D019 MoCo3 [P63/mmc] by DFT (PBE) -> atomic volume 11.5 A^3/atom [expt.: volume = 11.69 Å³/atom (diffraction)]
Ga2Pd2ScTa [Pmc21] by r2SCAN meta-GGA -> atomic volume 16.4 A^3/atom
klockmannite CuSe [P63/mmc] by r2SCAN meta-GGA -> DOS near EF (about ±0.4 eV) 0.301 states/eV per atom
HfO6Sr2Ti [Pmm2], +3% biaxial strain in the (001) plane by MACE-MPA-0 (machine-learned potential) -> atomic volume 13.9 A^3/atom
CsCl-type LaHg [Pm-3m] by DFT (PBEsol) -> a 3.841 Å, mass density 9.946 g/cm³, mean nearest-neighbor separation 3.327 Å [expt.: a = 3.84 Å (A2, possibly ordered as B2)]
BaPbZr2O6 [Amm2], +4.5% biaxial strain in the (001) plane by DFT (PBEsol) -> me* 0.76 m₀
B2NP [Cmm2] by GFN1-xTB (tight binding) (remark: without LO-TO splitting) -> highest Γ-point phonon frequency 1183 1/cm
KMnO4V [Pnma] by PBE+U -> atomic volume 14.5 A^3/atom [expt.: KMnO4V (P21/c): volume = 14.10 Å³/atom (293 K, diffraction)]
GeSe, two-dimensional crystal, +2.25% uniaxial strain along a shortest lattice vector by DFT (PBEsol) -> lowest optical phonon frequency at Γ (imaginary shown as negative) 22.25 1/cm
F6K2NaSc [P4/mmm], +0.8% biaxial strain in the (110) plane by DFT-LDA (remark: doubtful) -> orientationally averaged effective hole mass (harmonic average) 8.617 m₀
ilmenite NaBiO3 [R-3], +3.6% shear strain between [11-20] and [1-100] by DFT (PBEsol) -> elastic strain energy 2.246 meV per atom, shearing stress 1.369 GPa
GeO4Si [Cc], -2.4% biaxial strain in the (001) plane, other dimensions held by DFT (PBE) -> me* 0.55 m₀
Al7Fe4Y3 [Immm] by DFT (PBE) -> atomic volume 17.1 A^3/atom
Bi3LaO8 [Cm], +4.5% biaxial strain in the (100) plane by MACE-MPA-0 (machine-learned potential) -> atomic volume 16.5 A^3/atom
BiHgO2 [P63/mmc], at 6 GPa by DFT (PBE) -> (V − V0)/V0 -7.685 %
2H-SiC [P63mc], +1% uniaxial strain along [0001] by Vashishta (force field) -> elastic strain energy 0.947 meV per atom, axial stress under uniaxial loading (tensile positive) 2.955 GPa